At the PBE+D3(BJ) level, Mg2Cd4ZnHgTe8 (Imm2) (remark: doubtful: it includes the strain energy of another functional's geometry) shows a ΔEf of -0.42 eV atom⁻¹.

At the SCAN level, InSc3N4 (Cmmm, No. 65) shows a ΔEf of -1.62 eV atom⁻¹.

According to DFT-r2SCAN, SnGaCu6 (P-6m2, No. 187) has a ΔEf of -0.02 eV atom⁻¹.

According to PBE+D4, CuZnSSe (P3m1) (remark: doubtful: it includes the strain energy of another functional's geometry) has a ΔEf of -0.44 eV atom⁻¹.

At the DFT-PBE level, FeB-type ZrGe shows a ΔEf of -0.82 eV atom⁻¹.

According to SevenNet-0 (machine-learned potential), VNbTa2Ti2C6 (Amm2, No. 38) has a ΔEf of -0.69 eV atom⁻¹.

At the DFT-PBE level, B2 PdCu (Pm-3m) (remark: doubtful: it includes the strain energy of another functional's geometry) shows a ΔEf of -0.08 eV atom⁻¹. Experimentally, it has a formation enthalpy of -25.3 kJ/mol.

According to SevenNet-l3i5 (machine-learned potential), NbTi2Ba3O9 (P-3m1, No. 164) has a ΔEf of -2.99 eV atom⁻¹.

At the DFT-PBEsol level, Ga2InAlS6 (R3, No. 146) shows a ΔEf of -0.72 eV atom⁻¹.

At the DFT (LDA) level, Ni3Ga2Sn2 (C2/m) (remark: doubtful: it includes the strain energy of another functional's geometry) shows a ΔEf of -0.22 eV atom⁻¹.

At the DFT-PBE level, GeSi2C2Sn (P3m1, No. 156) shows a ΔEf of 0.48 eV atom⁻¹.

At the revTPSS level, cubic In2ZnS4 (Fd-3m, No. 227) (remark: doubtful: it includes the strain energy of another functional's geometry) shows a ΔEf of -0.63 eV atom⁻¹.

According to PBE+D3(BJ), Bi4O4BrCl3 (I4mm, No. 107) has a ΔEf of -1.37 eV atom⁻¹.

According to vdW-DF-cx, Mo2Si3C5 (Imm2, No. 44) (remark: doubtful: it includes the strain energy of another functional's geometry) has a ΔEf of 0.32 eV atom⁻¹.

At the PBE+D2 level, ZrCl4 (P2/c, No. 13) (remark: doubtful: it includes the strain energy of another functional's geometry) shows a ΔEf of -1.86 eV atom⁻¹. Experiment gives it a formation enthalpy of -980.52 kJ/mol (polycrystal, 298.15 K, chlorination calorimetry).

At the DFT-r2SCAN level, Cd4SSeTe2 (R3m) shows a ΔEf of -0.63 eV atom⁻¹.